Simulation summary

According to DFT-PBEsol, a Fe3Ga2(10-11) slab (R-3m, No. 166) (film thickness 4.2 Å) has a calculated band gap E_g of 0.00 eV.

According to HISS, GdRhSi (Pnma) has a calculated band gap E_g of 0.00 eV.

According to DFT-PBEsol, an YTaN2O(100) slab (Pnma, No. 62) (film thickness 11.4 Å) has a calculated band gap E_g of 2.07 eV. When bulk YTaN2O (alloy, Pnma) is measured, the band gap is 2.1 eV (diffuse reflectance).

According to DFT-HSE06, a WCo2Al(110) slab (P4/mmm, No. 123) (film thickness 9.6 Å) has a calculated band gap E_g of 0.00 eV.

According to DFT-HSE06, a Sc6ZnTe2(10-10) slab (P-62m, No. 189) (film thickness 6.7 Å) has a calculated band gap E_g of 0.00 eV.

At the HSE06+D3 level, Bi3Sb3Se4S2Te3 (P1, No. 1) shows a calculated band gap E_g of 1.18 eV.

According to HISS, La2PtPd (R-3m, No. 166) has a calculated band gap E_g of 0.00 eV.

At the DFT-HSE06 level, a NpBr3(0001) slab (P63/m, No. 176) (film thickness 4.4 Å) shows a calculated band gap E_g of 3.53 eV.

According to DFT-r2SCAN, a Sc3Se2S2(110) slab (C2/m, No. 12) (film thickness 3.5 Å) (remark: doubtful: a missing or small moment may come from starting with too little spin, or none) has a calculated band gap E_g of 0.00 eV.

At the DFT-HSE06 level, ScPt2Zn2Ga2 (R-3m, No. 166) shows a calculated band gap E_g of 0.00 eV.

At the HISS+SOC level, a film with its surfaces parallel to the (010) planes of LaYIrGa (thickness ≈ 10 Å, indices referred to the ordered cell) shows a calculated band gap E_g of 0.00 eV.

At the DFT-HSE06 level, an Y2PTe(11-20) slab (R-3m, No. 166) (film thickness 8.1 Å) shows a calculated band gap E_g of 0.00 eV.

According to DFT-HSE06, a PtCu3(100) slab (I4/mmm, No. 139) (film thickness 9.3 Å) has a calculated band gap E_g of 0.00 eV. Measurements on bulk PtCu3 (disordered fcc (A1), Fm-3m) find a band gap of 0 eV (metallic, no gap).

According to BEEF-vdW, Ni7Cu2 (P-62m, No. 189) has a calculated band gap E_g of 0.00 eV.

At the HSE12s level, RbBeCl3 (Cmc21, No. 36) shows a calculated band gap E_g of 6.71 eV.

At the DFT-r2SCAN level, Y6NiBr10 (P-1, No. 2) shows a calculated band gap E_g of 0.66 eV.